[DFT (PBEsol)] Pb2TiSnO6 in Pmm2, No. 25: hole conductivity effective mass (directional harmonic mean) = 0.562 mₑ
[LDA (VWN)] Fe2PtPd5 in P4/mmm, No. 123: net spin moment = 1.05 μB/atom
[rev-vdW-DF2] WO3 in Pm-3m, No. 221, ε_[001] = +1%, uniaxial: minimum optical phonon frequency ω_min at the Γ point (imaginary modes negative) = -315.4 cm-1
[GW (G₀W₀@PBE)] wurtzite AlN in P63mc, -0.75% biaxial strain in the (0001) plane: calculated smallest valence-to-conduction band gap at the same k-point = 5.669 eV; vs experiment: unstrained AlN (wurtzite, P63mc): band gap = 6.2 eV (298 K)
[DFT (PBE)] cubic AlAs, ε_[001] = +1.5%, uniaxial: minimum optical phonon frequency ω_min at the Γ point (imaginary modes negative) = 343.6 cm-1, relative permittivity εr (electronic contribution, averaged over directions) = 9.640; vs experiment: unstrained AlAs (F-43m): electronic permittivity = 8.16 (300 K)
[MACE-MPA-0 (machine-learned potential)] VHf2NbC4 in Pmmm, No. 47, biaxially strained by -2% in the (001) plane: average volume per atom = 11.1 A^3/atom
[DFT (PBE)] Pd4Pt2Si3 in Amm2, No. 38: DOS near EF (about ±0.2 eV) = 0.191 states/eV per atom
[PET-MAD-S 1.6 (machine-learned potential)] PtAgCuAl in Pmmm, No. 47: minimum optical phonon frequency ω_min at the Γ point (imaginary modes negative) = 86.98 cm-1
[PBE+U] NaV3O8 in P2_1/m, No. 11: a-axis length = 7.453 angstrom, lattice parameter b = 3.644 angstrom, cell parameter along the c axis = 12.30 angstrom, angle between the a and c axes of the conventional cell = 107.4 °; vs experiment: b = 3.61, c = 7.345 Å (powder X-ray diffraction, on the paper's own axes)
[DFT (PBEsol)] SnBi in I-4m2, No. 119, biaxially strained by +1.2% in the (100) plane (remark: without LO-TO splitting): highest-frequency Γ mode without LO–TO splitting = 94 cm-1
[GW (G₀W₀@PBE)] InGaN2 in P-4m2, No. 115: calculated smallest valence-to-conduction band gap at the same k-point = 0.899 eV; vs experiment: In0.5Ga0.5N (alloy, wurtzite, P63mc): band gap = 1.75 eV (film, 295 K, optical absorption)
[AM05] Ga2O3 in R3m, No. 160 (remark: without LO-TO splitting): highest-frequency Γ mode without LO–TO splitting = 677 cm-1; vs experiment: Ga2O3 (beta (monoclinic), C2/m): highest zone-centre phonon = 766.2 cm⁻¹ (single crystal, Raman spectroscopy)
[PBE+U] Mn2BiI in P3m1, No. 156: net spin moment = 0.00 μB/atom
[r2SCAN+D3(BJ)] LiO8 in C2/m, No. 12, biaxially strained by +1% in the (001) plane: DOS near EF (about ±0.2 eV) = 0.375 states/eV per atom
[SevenNet-0 (machine-learned potential)] fluorite ZrO2: average volume per atom = 11.4 A^3/atom; vs experiment: volume = 11.34 Å³/atom (diffraction)
[DFT (PBEsol)] SnGe in R3m, No. 160, biaxially strained by +3% in the (0001) plane (remark: doubtful): strain energy = 14.64 meV/atom